TbH2O2Cl(0 1 0) surface in No. 11 (3.6 Å thick film) was studied in HSE03 (remark: not the ground state; doubtful: the cells may differ in a second way, such as a distortion that only some of them made, so their differences needn't come from the stated change), where its calculated bandgap energy equals 5.44 eV.

Within optB86b-vdW, Bi2TeSe2 in No. 8 (remark: doubtful: the gap is so narrow that the bands may be crossed or inverted) is found to have a calculated bandgap energy of 0.11 eV. When Bi2TeSe2 (alloy, R-3m) is measured, the band gap is 0.25 eV (ARPES at 10-80 K).

Within HSE06, Pb2CdSeTe2 in No. 12 is found to have a calculated bandgap energy of 0.66 eV.

Within HSE06+D3(BJ), ordered WS1.5Te0.5 in No. 12 is found to have a calculated bandgap energy of 1.16 eV.

Within HSE06, the (001) surface of CaMgS2 in Cmcm (16.4 Å film) is found to have a calculated bandgap energy of 4.11 eV.

Within HSE06, Ba5AuAg4(1 1 0) surface in No. 123 (11.3 Å thick film) is found to have a calculated bandgap energy of 0.00 eV.

Hf2ZrNbN3(11-20) surface in No. 160 (7.9 Å thick film) was studied in r²SCAN+rVV10+SOC, where its calculated bandgap energy equals 0.00 eV.

Sc2IrAg(1 1 0) surface in No. 225 (4.6 Å thick film) was studied in r2SCAN, where its calculated bandgap energy equals 0.00 eV.

A freestanding sheet of ordered MoS1.5Te0.5 in No. 26 (1 layer thick) was studied in sX-LDA, where its calculated bandgap energy equals 1.66 eV.

ZrSn3Se8 in No. 10 was studied in LDA (remark: doubtful: the gap is so narrow that the bands may be crossed or inverted), where its calculated bandgap energy equals 0.04 eV.

The (100) surface of SrMg2InSn in I4mm (9.3 Å film) was studied in HISS, where its calculated bandgap energy equals 0.00 eV.

Ga3PAs2 in No. 36 was studied in HSE12, where its calculated bandgap energy equals 1.81 eV.